Calculated properties

antiperovskite SnY$_3$C | the Boltzmann equation for a metal (r²SCAN, scaled by Ziman's formula, with PBEsol's spin-orbit correction) | phonon-limited resistivity at 77 K from the Ziman formula (r2SCAN, including any spin-orbit correction): 5.12 micro-ohm cm
Cd$_6$Li (P4/mmm, No. 123) | r2SCAN | E$_f$: -0.1 eV per atom
InBiS$_3$ (Pnma, No. 62), temperature: 600, bands: hse06, carriers: holes, doping: 19 | r²SCAN's bands fitted to HSE06's (with spin-orbit coupling) | band gap used in the calculation (HSE06 with spin-orbit coupling): 1.83 eV
Al$_2$GeS (I$\bar{4}$2d, No. 122) | r2SCAN | E$_f$: -0.5 eV per atom
AuPt (P4/mmm, No. 123), (101)-oriented surface | r2SCAN | surface energy σ: 1.2 J/m2
TiHfB$_4$ (P6/mmm, No. 191) | r2SCAN | magnetic moment per atom: 0.0 μ_B/atom
In2TeO6 (P321) | r²SCANh | calculated bandgap energy: 3.0 eV
HfSrN$_2$ (P4/nmm, No. 129) | full matrix elements in PBEsol, on HSE06's bands | electron mobility calculated with full electron–phonon matrix elements: 80 cm²/Vs
SrIrIn4 (Pmma), (211) surface | r2SCAN | workfunction: 3.9 eV
Sc$_3$P$_2$S (Immm, No. 71) | r2SCAN | density: 3.44 g/cm^3 | energy relative to competing phases: -7 meV per atom | E$_{coh}$ per atom: 5.53 eV per atom | electronic density of states at the Fermi level N(E$_F$): 0.27 per eV per atom
YIrSi (Pnma) | Eliashberg theory (on r²SCAN's linear response, with PBEsol's spin-orbit correction) | Sommerfeld coefficient γ (r2SCAN, SOC-corrected where applicable): 3.11 mJ/(mol K²) | r2SCAN superconducting critical temperature from the anisotropic Eliashberg equations with any spin–orbit coupling (SOC) correction applied: 0.1 K | EPC constant λ: 0.35 | T$_c$ (isotropic Migdal–Eliashberg): 0.0 K | λ⟨ω²⟩ (r2SCAN, with any SOC correction): 166 meV² | logarithmic average phonon frequency ω$_{log}$ in r2SCAN, including any spin-orbit correction: 16.2 meV; vs measured: superconducting temperature = 2.7 K
cubic TiC | r²SCAN+rVV10 | E$_f$: -1.0 eV per atom; vs measured: formation enthalpy = -43.9 kcal/mol (B1, 298 K)
SiPN$_3$ (P2$_1$, No. 4), temperature: 300 | Boltzmann equation in PET-MAD, on a structure that the potential relaxed and DFT didn't | relative coherence contribution to the lattice thermal conductivity at room temperature (BTE, machine-learned potential): 0.13 % | proportion of heat-carrying phonon scattering due to 4-phonon interactions at room temperature (Peierls-Boltzmann equation, machine-learning force field): 5.5 % | phonon mean free path at 50% cumulative lattice thermal conductivity at room temperature (BTE, machine-learning potential): 257.7 nm | 300 K lattice thermal conductivity (LTC) along a from the Peierls–Boltzmann equation using a machine-learned potential: 92.72 W/m-K | lattice thermal conductivity along the b axis at room temperature from the Boltzmann transport equation with a machine-learning potential: 103.99 W/m-K | lattice thermal conductivity along the c axis at room temperature (BTE, MLIP): 91.96 W/m-K
MoLuO$_4$ (P$\bar{1}$, No. 2) | r2SCAN | average volume per atom: 13 A^3/atom
OsSb$_4$ (C2/m, No. 12) | r2SCAN | density: 8.42 g/cm^3 | energy relative to competing phases: 64 meV per atom | E$_{coh}$ per atom: 3.63 eV per atom
Mn3Pd5 (Cmmm) | Meep, on r²SCAN | wire-grid polarizer extinction ratio at 365 nm: 28.1 dB | pass-axis transmittance of the wire grid at 365 nm: 68 %
Mo$_3$K$_2$O$_{10}$ (C2/c, No. 15) | r²SCANh | magnetic moment per atom: 0.0 μ_B/atom
Ni$_2$LaP$_2$ (P4/nmm, No. 129) | r²SCAN, at 300 K with vibrations | equilibrium volume at room temperature (r2SCAN + phonons): 15.65 A^3/atom; vs measured: Ni2LaP2 (I4/mmm): volume = 15.47 Å³/atom (diffraction)
CrIn$_3$F$_6$ (R$\bar{3}$, No. 148) | r2SCAN | density: 5.15 g/cm^3 | energy relative to competing phases: 21 meV per atom | E$_{coh}$ per atom: 3.94 eV per atom
Cu$_3$Ni$_2$Ba (Cmcm, No. 63) | r²SCAN, for the best-conducting or the mean polarisation (remark: above a zero of ε1 at 0.99 eV that is too damped to count) | lowest plasmon energy for the electric field along the most conductive direction or averaged over directions: 9.19 eV
Cu$_2$BaO$_2$ (I4$_1$/amd, No. 141) | HSEsol | E$_f$: -1.5 eV per atom
SrLuCuS3 (Cmcm) | r2SCAN | E$_f$: -1.9 eV per atom
PtZnMgO$_4$ (P4$_1$22, No. 91), temperature: 300, grain: 20 | r2SCAN | κ$_L$ along c at room temperature (r2SCAN-BTE): 33.66 W/m-K
WHoC$_2$ (Pnma, No. 62) | r2SCAN | hyperbolic window width ΔE: 0.00 eV | metric chroma (C*): 4 | lightness L*: 74.2 | CIELAB red–green component: 1 | CIE 1976 colour parameter b*: 3 | minimum plasma energy over polarizations: 2.52 eV
InHg$_2$AgS$_4$ (Pmn2$_1$, No. 31) | r2SCAN | magnetic moment per atom: 0.0 μ_B/atom
VTaC (P3m1, No. 156) | Ziman's formula (on r²SCAN's electron-phonon coupling, with PBEsol's spin-orbit correction) | (1/ρ)(dρ/dT) of the phonon-limited resistivity at room temperature in r2SCAN with any SOC correction: 0.424 % per K
ZrCl (R$\bar{3}$m, No. 166) | r²SCAN+D4 | magnetic moment per atom: 0.0 μ_B/atom
Nb3GaC2 (P63/mmc), (20-21) surface | r2SCAN | surface energy σ: 2.2 J/m2
LaSrTe$_2$ (R$\bar{3}$m, No. 166) | PBEsol | magnetic moment per atom: 0.0 μ_B/atom
CaTe3O8 (C2/c), gap: HSE06, wavelength: 589, thickness: 500 | r²SCAN with independent particles and HSE06's gap | spread in the absorption edge across light polarizations: 0.23 eV | absorption coefficient at 589 nm: 0.00 per μm | maximum theoretical power conversion efficiency (PCE) of a solar absorber layer 500 nm thick: 0.2 % | independent-particle electronic dielectric constant: 4.41 | ν$_d$: 22.4
ErFe6Ge6 (P6/mmm) | r2SCAN | average volume per atom: 14 A^3/atom
Hf$_2$PSe$_2$ (R$\bar{3}$m, No. 166) | r²SCAN+rVV10 | density: 8.28 g/cm^3 | energy relative to competing phases: 14 meV per atom | E$_{coh}$ per atom: 5.96 eV per atom | electronic density of states at the Fermi level N(E$_F$): 0.25 per eV per atom